First-principles data

Crystal	Space group	Theory	Bulk elastic modulus [GPa]	expt.
Re₂N	P3̄1m	r²SCAN	354	Re2N (P63/mmc): bulk modulus = 401 GPa (powder, experimental bulk modulus from cited work)
SrPd2Al5	P4mm	r²SCAN	87	-
La2In3Sn3	Pmmm	r²SCAN	57	-
HoRu₂SiC	Cmcm	r²SCAN	199	-
Ta₂Be₃Zn	P6₃/mmc	r2SCAN+rVV10	175	-
Hf₃Al₃C₅	P6₃/mmc	r²SCAN	213	-
NaAs	P2₁/c	r²SCAN	28	-
YAgAl₂	R3̄m	r²SCAN	91	-
InAl4Sb5	Imm2	r2SCAN+rVV10	55	-
SrYCu₁₀	Pmmm	r²SCAN	105	-
InGeTe	R3̄m	PBEsol	26	-
Cr₂O(PO₄)	Pnma	r2SCAN+U	157	-
TiW	Cmmm	PBEsol	210	-
ZnAl₄	R3̄m	r²SCAN	92	-
Nd₂Ta₃Si₄	P2₁/c	r²SCAN	146	-
Rb₂PbO₃	Pnma	r²SCAN	44	-
Ba₂CuGa	R3m	LDA	15	-
yttrium ruthenate	Fd3̄m	r²SCAN	208	-
SrMgPt	Pnma	r²SCAN	57	-
InSb₂Te	P4/mmm	r2SCAN+rVV10	57	-
beta-SrGe(PO₄)₂	-	r²SCAN	87	-
LuAuO₂	P6₃/mmc	r²SCAN	134	-
Hf₃SiO	Cmcm	r²SCAN	174	-
K₂Mn₃Br₈	R3̄m	r2SCAN+U+rVV10	21	-
Ge(TeO₃)₂	P2₁/c	r²SCAN	39	-
Mn₃Fe	Pmmm	r²SCAN	85	-
lautite (CuAsS)	-	r²SCAN	76	-
double perovskite barium indium tantalate	-	r²SCAN	160	-
Cu₃In	P6₃/mmc	PBEsol	129	-
La₆FeTl₂	P6̄2m	r2SCAN+rVV10	43	-
Ti2In2N	P63/mmc	r²SCAN	114	-
silver nitrate	R3c	r²SCAN	32	AgNO3 (Pbca): bulk modulus = 28.8 GPa